DFT results

Crystal, Space group, System, Functional, Remark, Result, measured
Zr2CS MAX phase, P63/mmc, -, PBEsol, -, electronic density of states near the Fermi level (within about 0.4 eV) 0.218 states/eV per atom, -
trigonal ordered CdSe₀.₅Te₀.₅, P3m1, "(112̄0) slab, 4.4 Å thin film", PBE0@PBE, -, calculated Eg 3.65 eV, -
trigonal ordered W₀.₅Mo₀.₅Se₁.₂₅Te₀.₇₅, P3m1, "neutral Se vacancy (V_Se) (site 4 of 5), supercell of 36 atoms", vdW-DF-C09, -, calculated highest occupied to lowest unoccupied eigenvalue gap 0.000 eV, -
triclinic ordered Sr₁.₅Ca₀.₅ZnWO₆, P1, -, PET-OMAD-S (machine-learned potential), -, G_Hill 57.32 GPa; modulus of elasticity (Hill average) 151.7 GPa; ω_max(Γ) of the simulation cell 813.7 cm^-1; mixing energy relative to Sr₂ZnWO₆ and Ca₂ZnWO₆ in the P21/c structure 7.582 meV atom⁻¹, -
monoclinic HfVSe₄, P2₁/c, -, HSE06, -, calculated Eg 0.00 eV, -
W2B, I4/mcm, -, PBEsol, -, electronic density of states near the Fermi level (within about 0.4 eV) 0.549 states/eV per atom, -
monoclinic In₂Ga₃AlN₆, Cm, -, PBEsol, -, mean interatomic distance between gallium and its 4 nearest neighbouring atoms 1.962 Å, -
cubic GaP, -, "neutral Ga-on-P antisite (Ga_P), supercell of 32 atoms", r2SCAN+D3(BJ), "doubtful: the moment doesn't fit the electron count, so bands are partly filled on this k-mesh", net spin magnetization integrated over the cell 0.889 μ_B; max. atomic spin moment ms 0.122 μ_B, -
monoclinic ordered In₀.₅Ga₀.₅AlO₃, Cm, -, PBEsol, -, mean interatomic distance between gallium and its 4 nearest neighbouring atoms 1.842 Å; mean interatomic distance between indium and its 4 nearest neighbouring atoms 2.123 Å, -
Pd, -, "slab cut parallel to the (111) plane, approx. thickness 11 Å, Co instead of the outermost Pd", LDA, -, electronic density of states near the Fermi level (within about 0.2 eV) 1.268 states/eV per atom; spin polarization around the Fermi energy -65.49 %; max. atomic spin moment ms 1.985 μ_B, -
orthorhombic ordered Zr₀.₅Ti₀.₅O₂, Pmn2₁, "(100) slab, 7.8 Å thin film", HSE06, -, calculated Eg 5.48 eV, "bulk Zr0.5Ti0.5O2 (alloy, Pbcn): band gap = 3.65 eV (diffuse reflectance at room temperature)"
monoclinic Ni₃In₂Bi₂, C2/m, "(001) slab, 10.2 Å thin film", PBEsol, -, E_vac − EF 4.27 eV, -
HfTi2, P-6m2, "(11-20) surface, 11.6 Å film", PBEsol, -, average nearest-neighbour interatomic distance 2.733 Å; slab thickness between the outermost nuclei 9.451 Å; minimum nearest-neighbour distance 2.631 Å, -
rhombohedral ordered GaP₀.₅Sb₀.₅, R3m, -, PET-OMAD-S (machine-learned potential), -, ΔEf -0.19 eV per atom, -
In2TeSe, R3m, "sheet, 3 layers", PW91, -, directionally averaged hole effective mass (harmonic mean) 1.610 m_0, -
monoclinic ordered Sn₁.₅Ge₀.₅SiN₄, Pm, -, HSE06@PBE, -, calculated width of the largest electronic gap close to EF 2.416 eV; calculated highest occupied to lowest unoccupied eigenvalue gap 2.416 eV, -
orthorhombic ordered In₀.₂₅Ga₀.₇₅Sb, Amm2, "neutral Sb vacancy (V_Sb) (next to 4 Ga), supercell of 32 atoms", r2SCAN, -, mean outward NN displacement Δr around the defect -0.040 Å; maximum atomic displacement in the host lattice 0.559 Å, -
trigonal CdNiO₂, P3m1, -, PBE, -, electronic density of states near the Fermi level (within about 0.2 eV) 0.529 states/eV per atom; ⟨vF⟩ 1.839 10⁵ m/s; spin polarization around the Fermi energy -85.47 %; max. atomic spin moment ms 1.553 μ_B, -
rhombohedral Cs₂NaGaCl₆, R3̄m, -, PBEsol, -, directionally averaged hole effective mass (harmonic mean) 1.975 m_0, -
orthorhombic ordered W₀.₅Mo₀.₅, Cmmm, -, PW91, doubtful: it includes the strain energy of another functional's geometry, ΔEf 0.00 eV per atom, -
defect stannite ZnIn₂Se₄, I4̄2m, -, PET-MAD-S 1.6+D3(BJ) (machine-learned potential), -, ΔEf -0.75 eV per atom, -
cubic ordered Cs₀.₂₅K₀.₇₅Br, Im3̄m, -, HSE06@PBE, -, calculated width of the largest electronic gap close to EF 4.902 eV; calculated highest occupied to lowest unoccupied eigenvalue gap 4.902 eV, -
InGaS2, R3m, "Cd substituting for In, 1 in 7", r2SCAN, doubtful: it includes the strain energy of another functional's geometry, substitutional energy 1.23 eV, -
tetragonal NiRu, P4/mmm, "(110) slab, 7.2 Å thin film", r2SCAN, -, E_vac − EF 4.98 eV, -